DFT results

When Cs2TiSiS6 (space group P-1) is calculated with r²SCAN+rVV10, the E_f is -1.23 eV atom⁻¹. We ran DFT (r2SCAN) on CsFe₂O₃F (space group P6₃22) and found that its E_f is -1.94 eV atom⁻¹. We ran DFT (r2SCAN) on RbCuCdS2 (space group P3m1) (no spin) and found that its E_f is -0.82 eV atom⁻¹. When PbHgF₄ (space group R-3m) is calculated with DFT (r2SCAN), the E_f is -2.08 eV atom⁻¹. When LiHB₂O₄ (space group P1) is calculated with r²SCAN0, the E_f is -2.31 eV atom⁻¹. When SrRh₂Sb₂ (space group P3₂21) is calculated with DFT-PBEsol, the E_f is -0.58 eV atom⁻¹. When CuAu-I-type GaSb₀.₅As₀.₅ is calculated with r²SCAN+rVV10, the E_f is -0.29 eV atom⁻¹. We ran DFT-PBE on BiCdO2I (space group C2/m) and found that its E_f is -0.96 eV atom⁻¹. When Pt₂BeAl (space group P4/mmm) is calculated with DFT (r2SCAN), the E_f is -0.88 eV atom⁻¹. When ScCoC₂ (space group P4/nmm) is calculated with r²SCAN+rVV10, the E_f is -0.37 eV atom⁻¹. When La2Pt2Pb (space group P4/mbm) is calculated with DFT (r2SCAN), the E_f is -1.15 eV atom⁻¹. We ran r²SCAN+U+rVV10 on MnTiI₂Cl₂ (space group P-3m1) and found that its E_f is -1.28 eV atom⁻¹. We ran r²SCAN+rVV10 on SrBi₂O₄Cl (space group P4/mmm) and found that its E_f is -1.74 eV atom⁻¹. We ran DFT (r2SCAN) on MnFe₄B₂P (space group I4/mcm) and found that its E_f is -0.32 eV atom⁻¹. When TlZrS₂ (space group P6₃/mmc) is calculated with DFT (r2SCAN), the E_f is -1.36 eV atom⁻¹. When CaCdClF3 (space group R3m) is calculated with DFT (r2SCAN), the E_f is -3.05 eV atom⁻¹. Measurements on TiCu (P4/nmm) find a formation enthalpy of -22.25 kJ/mol (calorimetry). We ran DFT-PBE on TiCu (space group Pmma) and found that its E_f is -0.08 eV atom⁻¹. When KCaBi (space group F-43m) is calculated with HSEsol, the E_f is -0.68 eV atom⁻¹. We ran DFT-PBE on Cr₃AsN (space group I4/mcm) and found that its E_f is -0.30 eV atom⁻¹. We ran DFT (r2SCAN) on Na₃MgNbO₅ (space group P2/c) and found that its E_f is -2.52 eV atom⁻¹. When KFeO (space group I4/mmm) is calculated with DFT (r2SCAN), the E_f is -1.06 eV atom⁻¹. We ran DFT (r2SCAN) on CoAlWO₆ (space group P312) and found that its E_f is -2.27 eV atom⁻¹. When NaSrMnRuO₆ (space group P1) is calculated with r²SCAN+U, the E_f is -1.96 eV atom⁻¹. When SnBiAsTe (space group F-43m) is calculated with r²SCAN+rVV10, the E_f is -0.13 eV atom⁻¹. We ran r²SCAN+rVV10 on AgBiTe₂ (space group P6₃mc) and found that its E_f is -0.17 eV atom⁻¹. When SrPtBi (space group Pnma) is calculated with DFT (r2SCAN), the E_f is -0.87 eV atom⁻¹. When Ca₅Mg₄In (space group R-3m) is calculated with DFT (r2SCAN), the E_f is -0.20 eV atom⁻¹. We ran DFT (r2SCAN) on LaCd₃Bi₃ (space group R3m) and found that its E_f is -0.34 eV atom⁻¹. We ran DFT (r2SCAN) on Cu₂ZnO₄ (space group P2/c) and found that its E_f is -0.81 eV atom⁻¹. When PbCuIO₆ (space group P312) is calculated with DFT (r2SCAN), the E_f is -0.66 eV atom⁻¹. As measured, VF3 (R-3c) has a formation enthalpy of -1263 kJ/mol (quoted experimental enthalpy). We ran r²SCAN+U+rVV10 on VF₃ (space group R-3c) and found that its E_f is -3.19 eV atom⁻¹. We ran DFT (r2SCAN) on Cs₃RhF₆ (space group C2/m) and found that its E_f is -2.61 eV atom⁻¹.